Calculated properties

formula & space group & system & functional & remark & result & experimental value \\
\hline
Ba$_2$In$_6$BiSb & Amm2, orthorhombic & - & HISS & - & calculated E$_g$ 0.00 eV & - \\
RbSe$_3$Br & R3m, rhombohedral & - & DFT (r2SCAN) & - & formation energy from the elements -0.48 eV/atom & - \\
Zr$_2$PtAl$_3$ & Cmmm, orthorhombic & - & DFT (PBEsol) & - & softest optical mode frequency at q = 0 (negative if unstable) 93.76 cm⁻¹ & - \\
BeZnTe2 & Pmn21 & - & r²SCAN+D4 & doubtful: it includes the strain energy of another functional's geometry & formation energy from the elements -0.50 eV/atom & - \\
bcc Au & - & - & DFT (PBEsol) & - & mean atomic volume 17.1 Å3/atom & Au (Fm-3m): volume = 16.88 Å³/atom (293 K, diffraction) \\
In4GaP5 & R3m & - & DFT (r2SCAN) & - & average electron effective mass 0.10 m0 & - \\
YScCu$_2$Ga$_2$ & P-3m1, trigonal & at 9 GPa & vdW-DF3-opt1 & - & density of electronic states g(E) within roughly 0.2 eV on either side of the Fermi level 0.497 states/eV per atom & - \\
Au$_2$SnS$_2$Se & Cmc2$_1$, orthorhombic & - & HSE03 & - & calculated E$_g$^dir 2.068 eV & - \\
MgBeZn$_2$O$_4$ & I-42m, tetragonal & - & DFT (PBEsol) & - & formation energy from the elements -2.06 eV/atom & - \\
Cs$_3$TaO$_2$S$_2$ & Imm2, orthorhombic & at 1 GPa & DFT (r2SCAN) & - & d$_{max}$ from O to its first coordination shell 1.804 Å; relative volume change -9.455 % & - \\
TeSe$_2$ & C2/m, monoclinic & - & r²SCAN+D3(BJ) & - & cell length a 8.017 Å; b-axis length 3.944 Å; cell length c 5.343 Å; density 5.618 g/cm³; average nearest-neighbor distance ⟨d$_{NN}$⟩ 2.546 Å; mean interatomic distance between tellurium and its 4 nearest neighbouring atoms 2.841 Å & - \\
YNi$_2$In & P6$_3$/mmc, hexagonal & - & PBEsol+DMFT & - & largest paramagnetic-state d-shell local moment at long times 0.057 μ_B; largest instantaneous d-shell magnetic moment 0.983 μ_B; effective mass enhancement 1.207 & - \\